Calculated properties

compound; space group; case; functional; remark; result; expt.
A15 CoV3; -; -; r2SCAN+rVV10; -; density of states within about 0.2 eV of the Fermi energy 0.637 states/eV per atom; -
trigonal Al2Cu3Rh2Nb; P3m1, No. 156; -; PBEsol; -; theoretical electronic band gap 0.0 eV; -
rhombohedral SnMnTlKI6; R3, No. 146; -; LDA; -; "directionally averaged hole effective mass (harmonic mean) 0.393 m_e; largest on-site spin moment 4.404 μ_B"; -
scheelite-type VYO4; -; +1.2% isotropic strain within the (100) plane; PET-OMat-S (machine-learned potential); -; volume per atom 12 Å³/atom; unstrained VYO4 (I41/amd): volume = 13.28 Å³/atom (diffraction)
rhombohedral MnCu2Pt2; R-3m, No. 166; constrained to the Pt2Cu2Al lattice; mBEEF; -; "density of states within about 0.2 eV of the Fermi energy 0.592 states/eV per atom; spin polarization near the Fermi level -24.51 %; largest on-site spin moment 3.803 μ_B"; -
ZrPd3Ge4; Pm; -; r²SCAN; -; "crystallographic density Dx 8.310 g cm⁻³; average nearest-neighbor distance 2.550 Å; cell parameter a 5.965 Å; b-axis lattice constant 3.782 Å; lattice parameter c 6.210 Å; angle between the a and c axes of the conventional cell 90.79 °"; -
hexagonal PbIn2C; P63/mmc, No. 194; -; HISS; without LO-TO splitting; top zone-centre optical mode 377 cm^-1; -
orthorhombic Al3Pd5; Cmmm, No. 65; -; HSE06; -; density of states within about 0.2 eV of the Fermi energy 0.249 states/eV per atom; -
tetragonal CoSr2H5; I4mm, No. 107; -; MACE-MPA-0 (machine-learned potential); without LO-TO splitting; top zone-centre optical mode 1558 cm^-1; -
WMo2Se6; P-6m2; -; HSE06+D3; -; electron effective mass 0.53 m_e; -
rhombohedral ZnCu2IrSc4; R-3m, No. 166; -; r²SCAN; -; volume per atom 17 Å³/atom; -
tetragonal PbCo4Sc5; P4/mmm, No. 123; -; PET-OMat-S (machine-learned potential); -; lowest optical phonon frequency at Γ (imaginary shown as negative) 39.49 cm^-1; -